Calculated properties

crystal  symmetry  case  method  calculated band-gap energy [eV]  observed
vacancy-ordered double perovskite cesium hexachloroplatinate  Fm-3m  -  HSE06@PBE  3.38  optical gap 2.16 eV (powder)
θ-tantalum nitride  P-6m2  +0.5% biaxial strain in the (0001) plane  DFT-PBE  0.00  unstrained TaN (ε, hexagonal B35): band gap 0 eV (a metal, no gap)